First-principles data

Formula, Space group, System, Method, Atomic volume [Å³/atom], experiment
Co1 Ru5 Ta2, "P4/mmm, #123", +3% biaxial strain parallel to (100), r2SCAN, 14.5, -
C1 O2, "P4_2/mnm, #136", at 4 GPa, LDA, 10.5, "C1 O2 (Pa-3) at ambient pressure: volume 14.82 Å³/atom (150 K, diffraction)"
Ag1 Cu1 O3 Sb1, "Pc, #7", at 5 GPa, PBEsol, 12.4, -
Bi1 Cl6 In1 Rb2, "R3, #146", -, r2SCAN, 35.0, -